## LiNbCu2 (I-4)
r²SCAN results
mean atomic volume: 14.5 A^3/atom

## Ac2HfSe5 (Pnma)
r²SCAN results
shear modulus μ: 36 GPa
elastic modulus (E): 91 GPa

## sulfur(VI) oxide (SO3) (P212121)
SCAN results
mean atomic volume: 13.7 A^3/atom
observed: SO3 (Pna21): volume 14.49 Å³/atom (diffraction)

## Zn16In2O19 (Immm)
r²SCAN results
mean atomic volume: 11.6 A^3/atom

## Sc2CuAl3 (R-3m)
r²SCAN results
heat of formation: -0.52 eV atom⁻¹

## Ga11AlO18 (P3), H in an interstitial position (H_{i})
the study of a defect in DD-RSH-CAM (with r2SCAN+rVV10's lattice and size correction) results
interstitial H donor level below the CBM (DD-RSH-CAM): 0.25 eV
DD-RSH-CAM acceptor transition level of the defect relative to the valence band maximum: 6.01 eV
DD-RSH-CAM depth of the defect's deepest level from the nearer band edge: 0.25 eV
E_f(H_i⁺) at the VBM (DD-RSH-CAM, relative to H2 gas): -3.06 eV

## K2MgS2 (Ibam)
r2SCAN+rVV10 results
shear modulus μ: 11.9 GPa
elastic modulus (E): 31.4 GPa

## beta-diiron trioxide
a learned potential, on slabs that it relaxed and DFT didn't results
⟨γ⟩_Wulff (MLIP-relaxed slabs, not DFT-relaxed): 1.14 J/m²
relative area of the predominant {hkl} family on the equilibrium crystal shape (ECS), from MLIP-optimized slabs without DFT reoptimization: 98 %
flatness of the equilibrium crystal shape from slabs relaxed with a machine-learning potential rather than DFT: 1
equilibrium crystal shape (ECS) elongation from MLFF-relaxed slabs without DFT relaxation: 1
Wulff particle sphericity Ψ (surface slabs relaxed by a machine-learning force field, not DFT): 0.85

## Bi2In3OF13 (P-1)
r2SCAN+rVV10 results
total magnetic moment per atom: 0.00 Bohr magnetons per atom

## monoclinic As2Se3 (P21/c)
r2SCAN+D4 results
mean atomic volume: 26.6 A^3/atom
observed: volume 25.93 Å³/atom (diffraction)

## InAsS3 (Cmc21)
HSE results
calculated energy band gap: 1.50 eV

## Mg5Tc2N8 (Pc)
r²SCAN results
mean atomic volume: 13.4 A^3/atom